formula; symmetry; system; functional; remark; result; observed
Si₂CN₄; Aea2; Rh incorporated on the Si sublattice (Rh_Si), Rh doping level: 25%; B3PW91; -; "computed widest gap in the density of states around E_F 2.561 eV; computed E_LUMO − E_HOMO 1.586 eV; total magnetic moment per cell 1 Bohr magnetons; largest single-site spin moment (m_max) 0.506 Bohr magnetons"; -
Mg₂Y₃CrS₈; R-3m; -; HSEsol; -; "computed widest gap in the density of states around E_F 1.943 eV; computed E_LUMO − E_HOMO 1.943 eV; largest single-site spin moment (m_max) 3.067 Bohr magnetons"; -
hexagonal YGaO3; P63cm; Te substituting for Ga, 1 in 6; N12-SX; doubtful: a missing or small moment may come from starting with too little spin, or none; "computed widest gap in the density of states around E_F 1.522 eV; computed E_LUMO − E_HOMO 0.000 eV; total magnetic moment per cell 0.000 Bohr magnetons; largest single-site spin moment (m_max) 0.000 Bohr magnetons"; -
In₆Ga₂PtO₈; Fm-3m; Cd incorporated on the In sublattice (Cd_In), substitution level 1/12; r2SCAN; doubtful: the moment doesn't fit the electron count, so bands are partly filled on this k-mesh; computed widest gap in the density of states around E_F 0.224 eV; -
MgCd₃SSe₃; Pm; In incorporated on the Cd sublattice (In_Cd) (site 1 of 3), In doping level: 16.7%; HSE06; -; "computed widest gap in the density of states around E_F 1.581 eV; computed E_LUMO − E_HOMO 0.000 eV"; -
Y6UO12; R-3; -; HSE06; -; "computed widest gap in the density of states around E_F 3.771 eV; computed E_LUMO − E_HOMO 3.771 eV"; -
LiSr₂Fe₂N₃; C2/c; In incorporated on the Fe sublattice (In_Fe), substitution level 1/8; HSE06; -; "computed widest gap in the density of states around E_F 1.120 eV; computed E_LUMO − E_HOMO 1.120 eV; total magnetic moment per cell 3 Bohr magnetons; largest single-site spin moment (m_max) 3.167 Bohr magnetons"; -
In₄Ga₂AlP₇; Cm; neutral Al-on-P antisite (Al_P) (site 3 of 7), calculated in a cell of 42 atoms; PBEsol; -; "computed widest gap in the density of states around E_F 0.800 eV; computed E_LUMO − E_HOMO 0.000 eV"; -
Pb₃SnS₄; Pm; neutral S vacancy defect (Vac_S) (site 4 of 4), calculated in a cell of 32 atoms; HSE06; -; "computed widest gap in the density of states around E_F 0.269 eV; computed E_LUMO − E_HOMO 0.269 eV"; -
Sn₂PtSe₆; P-31m; Sb incorporated on the Se sublattice (Sb_Se), substitution level 1/18; HSE06; -; "computed widest gap in the density of states around E_F 0.577 eV; computed E_LUMO − E_HOMO 0.000 eV"; -
AgCuF₆; P312; neutral O interstitial defect (Oᵢ), calculated in a cell of 24 atoms; HSE06; -; "computed widest gap in the density of states around E_F 1.987 eV; computed E_LUMO − E_HOMO 1.987 eV; total magnetic moment per cell 0.000 Bohr magnetons; largest single-site spin moment (m_max) 1.252 Bohr magnetons"; -
HgCoC₄N₄S₄; I-4; -; r²SCAN50; -; "computed widest gap in the density of states around E_F 6.601 eV; computed E_LUMO − E_HOMO 6.601 eV; largest single-site spin moment (m_max) 2.716 Bohr magnetons"; -
AgCu2PS4; Pmn21; Fe substituting for Cu, 1 in 8; HSE06; -; "computed widest gap in the density of states around E_F 1.647 eV; computed E_LUMO − E_HOMO 1.647 eV; total magnetic moment per cell 3 Bohr magnetons; largest single-site spin moment (m_max) 2.825 Bohr magnetons"; -
CaAl₂S₂Se₂; Cccm; neutral Se vacancy defect (Vac_Se), calculated in a cell of 56 atoms; HSE06; -; "computed widest gap in the density of states around E_F 2.991 eV; computed E_LUMO − E_HOMO 2.991 eV"; -
Cd3Hg3S4Se2; P3m1; neutral Se vacancy (next to 4 Hg), 36-atom cell; HSE06; doubtful; computed widest gap in the density of states around E_F 1.402 eV; -
CaMnF5; C2/c; In substituting for Ca, 1 in 4; r²SCAN0; not the ground state; "computed widest gap in the density of states around E_F 1.968 eV; computed E_LUMO − E_HOMO 0.000 eV; total magnetic moment per cell 17 Bohr magnetons; largest single-site spin moment (m_max) 4.219 Bohr magnetons"; -
Hf₂ZrTiO₈; Pm; N incorporated on the O sublattice (N_O) (site 7 of 8), N doping level: 6.25%; AM05; -; "computed widest gap in the density of states around E_F 1.705 eV; computed E_LUMO − E_HOMO 0.024 eV"; -
Zn₄S₃Se; Cm; neutral S vacancy defect (Vac_S) (site 1 of 6), calculated in a cell of 32 atoms; DD-r²SCANH; -; "computed widest gap in the density of states around E_F 2.710 eV; computed E_LUMO − E_HOMO 2.710 eV"; -
GaAl3P3Sb; P3m1; Zn substituting for Ga, 1 in 4; PBEsol; doubtful: the moment doesn't fit the electron count, so bands are partly filled on this k-mesh; "computed widest gap in the density of states around E_F 0.204 eV; computed E_LUMO − E_HOMO 0.000 eV"; -
4H-SiC; -; Au incorporated on the Si sublattice (Au_Si) (site 2 of 2), substitution level 1/16; HSE06; -; "computed widest gap in the density of states around E_F 0.986 eV; computed E_LUMO − E_HOMO 0.000 eV"; undoped SiC (4H, P63mc): band gap = 3.3 eV
stannite Cu₂CoGeS₄; -; Ag incorporated on the Cu sublattice (Ag_Cu), substitution level 1/8; HISS; not the ground state; "computed widest gap in the density of states around E_F 2.193 eV; computed E_LUMO − E_HOMO 2.193 eV; total magnetic moment per cell 12 Bohr magnetons; largest single-site spin moment (m_max) 2.631 Bohr magnetons"; -
TeSe₂; -; ultrathin sheet; HSE06; -; "computed widest gap in the density of states around E_F 0.921 eV; computed E_LUMO − E_HOMO 0.921 eV"; -
BiSb5Se2Te7; P3m1; -; BEEF-vdW; -; "computed widest gap in the density of states around E_F 0.243 eV; computed E_LUMO − E_HOMO 0.243 eV"; -
ZrSiO4; I41/amd; -; B1WC; -; "computed widest gap in the density of states around E_F 6.233 eV; computed E_LUMO − E_HOMO 6.233 eV"; band gap = 6.5 eV (body-centred tetragonal, approximate)
YLuO₃; R3c; neutral Lu vacancy defect (Vac_Lu), calculated in a cell of 30 atoms; r²SCAN+rVV10; -; "computed widest gap in the density of states around E_F 3.750 eV; computed E_LUMO − E_HOMO 0.250 eV"; -
Mg4Zn4S7Se; P3m1; Bi substituting for Zn (site 4 of 4), 1 in 12; PBEsol0; doubtful; computed widest gap in the density of states around E_F 1.873 eV; -
Rb₂ThPbS₄; P2/m; -; DD-r²SCANH; -; "computed widest gap in the density of states around E_F 3.172 eV; computed E_LUMO − E_HOMO 3.172 eV"; -
InGa₄Al₃N₈; Pm; neutral Ga-on-In antisite (Ga_In), calculated in a cell of 64 atoms; PBEsol; -; "computed widest gap in the density of states around E_F 2.029 eV; computed E_LUMO − E_HOMO 2.029 eV"; -
InGa₂As₃; P-4m2; Si incorporated on the Ga sublattice (Si_Ga) (site 2 of 3), substitution level 1/8; r2SCAN; -; "computed widest gap in the density of states around E_F 0.387 eV; computed E_LUMO − E_HOMO 0.000 eV"; -
Sc3GaAl4N8; Cm; -; DD-r²SCANH; -; "computed widest gap in the density of states around E_F 4.988 eV; computed E_LUMO − E_HOMO 4.988 eV"; -
PbFCl-type BaFI; -; -; optB88-vdW; -; "computed widest gap in the density of states around E_F 4.344 eV; computed E_LUMO − E_HOMO 4.344 eV"; -
trirutile-type MgTa₂O₆; -; Ru incorporated on the Ta sublattice (Ru_Ta), substitution level 1/8; DD-RSH-CAM; -; "computed widest gap in the density of states around E_F 3.817 eV; computed E_LUMO − E_HOMO 3.817 eV; total magnetic moment per cell 3 Bohr magnetons; largest single-site spin moment (m_max) 2.038 Bohr magnetons"; MgTa2O6 (P42/mnm): optical gap = 4.28 eV (at an unstated temperature, from the absorption edge in transmission, on a single crystal)